Simulation summary

Within HSE, PdSe6Cl2 (P2_1/c) is found to have a calculated width of the largest electronic gap close to E_F of 1.921 eV and a calculated gap between the highest occupied and lowest unoccupied levels of 1.921 eV.
A sheet of SnPt2Se6 was studied in HSE, where its calculated width of the largest electronic gap close to E_F equals 2.320 eV and its calculated gap between the highest occupied and lowest unoccupied levels equals 2.320 eV.
Within MS2, MgZnO2 (Pmma) is found to have a calculated width of the largest electronic gap close to E_F of 2.612 eV and a calculated gap between the highest occupied and lowest unoccupied levels of 2.612 eV. As measured, MgZnO2 (alloy, P63mc) has a band gap of 4.5 eV (film).
CdC4N2H4Cl2 (C2/m) was studied in DD-r²SCANH, where its calculated width of the largest electronic gap close to E_F equals 5.572 eV and its calculated gap between the highest occupied and lowest unoccupied levels equals 5.572 eV.
S-site Bi (BiS) in Cs2NbSBr5 (I4mm) (1 out of 4) was studied in HSE (remark: doubtful), where its calculated width of the largest electronic gap close to E_F equals 1.269 eV, its calculated gap between the highest occupied and lowest unoccupied levels equals 1.269 eV, its M_tot per cell equals 1 μ_B and its largest local spin magnetic moment μ_spin equals 0.697 μ_B.
Within HSE, the neutral H interstitial (H_i) in Ca2SnS4 (Pbam) (calculated in a cell of 28 atoms) is found to have a calculated width of the largest electronic gap close to E_F of 1.462 eV and a calculated gap between the highest occupied and lowest unoccupied levels of 0.000 eV. In the lab, undoped Ca2SnS4 (orthorhombic) shows a band gap of 2.32 eV.
Within HSE, a neutral vacancy on the Te sublattice (VTe) (4-fold site) in Cs2Te3 (Immm) (calculated in a cell of 35 atoms) is found to have a calculated width of the largest electronic gap close to E_F of 1.594 eV and a largest local spin magnetic moment μ_spin of 0.099 μ_B.
A neutral vacancy on the Cu sublattice (VCu) in CuSn2GaO4 (C2/m) (calculated in a cell of 32 atoms) was studied in BEEF-vdW, where its calculated width of the largest electronic gap close to E_F equals 1.234 eV and its calculated gap between the highest occupied and lowest unoccupied levels equals 0.000 eV.
Cs2RbInI4 (P2/m) was studied in HISS, where its calculated width of the largest electronic gap close to E_F equals 3.842 eV and its calculated gap between the highest occupied and lowest unoccupied levels equals 3.842 eV.
Within DD-r²SCANH, a neutral vacancy on the S sublattice (VS) (site 2 of 3) in Hf2S3Se (P2_1/m) (calculated in a cell of 24 atoms) (remark: doubtful: a hybrid seldom loses a moment, so this one has probably kept a false state from its start) is found to have a calculated width of the largest electronic gap close to E_F of 1.232 eV, a M_tot per cell of 0.000 μ_B and a largest local spin magnetic moment μ_spin of 0.001 μ_B.
Within HSE, Se-site P (PSe) (site 1 of 4) in LaSe2 (Pma2) (1 out of 16) is found to have a calculated width of the largest electronic gap close to E_F of 0.378 eV and a calculated gap between the highest occupied and lowest unoccupied levels of 0.000 eV. Experimentally, LaSe2 (P21/c) has a band gap of 1.06 eV (film, optical transmission).
Vanadium-site Hf (Hf_V) in VNbO4 (Pmma) (1 out of 4) was studied in HSE, where its calculated width of the largest electronic gap close to E_F equals 1.219 eV, its calculated gap between the highest occupied and lowest unoccupied levels equals 0.092 eV, its M_tot per cell equals 7 μ_B and its largest local spin magnetic moment μ_spin equals 1.815 μ_B.
Within optPBE-vdW, a neutral H interstitial in Pb3Zn2S5 (C2/m) (30-atom cell) is found to have a calculated width of the largest electronic gap close to E_F of 0.646 eV and a calculated gap between the highest occupied and lowest unoccupied levels of 0.000 eV.
A neutral vacancy on the S sublattice (VS) in Ga2SSe2 (Cm) (calculated in a cell of 30 atoms) was studied in r²SCAN, where its calculated width of the largest electronic gap close to E_F equals 0.251 eV and its calculated gap between the highest occupied and lowest unoccupied levels equals 0.211 eV.
Y-site Ta (TaY) (site 1 of 2) in C-type Y2O3 (1 out of 16) was studied in SOGGA (remark: doubtful: the moment doesn't fit the electron count, so bands are partly filled on this k-mesh), where its calculated width of the largest electronic gap close to E_F equals 3.677 eV and its calculated gap between the highest occupied and lowest unoccupied levels equals 0.000 eV. In experiments on undoped Y2O3 (Ia-3), the band gap is 5.6 eV (approximate).
Within r²SCAN, As substituting for Al (site 3 of 3) in Al4CO4 (Cmc21) (1 in 16) is found to have a calculated width of the largest electronic gap close to E_F of 3.554 eV and a calculated gap between the highest occupied and lowest unoccupied levels of 3.554 eV.
Within DSH, CaV2O5 (Pmmn) (remark: doubtful) is found to have a calculated width of the largest electronic gap close to E_F of 4.889 eV.
SiO2 (C2/m) was studied in DD-RSH-CAM, where its calculated width of the largest electronic gap close to E_F equals 11.44 eV and its calculated gap between the highest occupied and lowest unoccupied levels equals 11.44 eV. As measured, SiO2 (α-quartz, P3121) has a band gap of 8.9 eV.
Within rVV10, C-site As (AsC) in AgNCO (P2_1/m) (1 out of 8) is found to have a calculated width of the largest electronic gap close to E_F of 1.536 eV and a calculated gap between the highest occupied and lowest unoccupied levels of 0.351 eV.
The neutral O interstitial (O_i) in ZnGeN2 (I-42d) (calculated in a cell of 32 atoms) was studied in HSE, where its calculated width of the largest electronic gap close to E_F equals 2.786 eV and its calculated gap between the highest occupied and lowest unoccupied levels equals 2.786 eV. Measurements on undoped ZnGeN2 (Pna21) find a band gap of 3.3 eV (approximate value).
Within LAK, post-titanite CaGe2O5 is found to have a calculated width of the largest electronic gap close to E_F of 4.060 eV and a calculated gap between the highest occupied and lowest unoccupied levels of 4.060 eV.
Within LC-ωPBE, Ag2HgSnSSe3 (Cm) is found to have a calculated width of the largest electronic gap close to E_F of 4.926 eV and a calculated gap between the highest occupied and lowest unoccupied levels of 4.926 eV.
Ge-site Re (ReGe) in Zr3GeO8 (I-42m) (1 out of 4) was studied in HSE, where its calculated width of the largest electronic gap close to E_F equals 2.412 eV, its calculated gap between the highest occupied and lowest unoccupied levels equals 1.653 eV and its M_tot per cell equals 1 μ_B.
O-site Cl (ClO) (site 3 of 4) in Cu3Nb2O8 (P-1) (x_Cl = 6.25%) was studied in HSE (remark: not the ground state; doubtful: the run may have ended in a false, metastable or unconverged electronic or spin state), where its calculated width of the largest electronic gap close to E_F equals 2.284 eV and its calculated gap between the highest occupied and lowest unoccupied levels equals 0.000 eV. Measurements on Cu3Nb2O8 (P-1) find a band gap of 2.5 eV (film, 145 nm, 295 K, UV-vis absorption edge).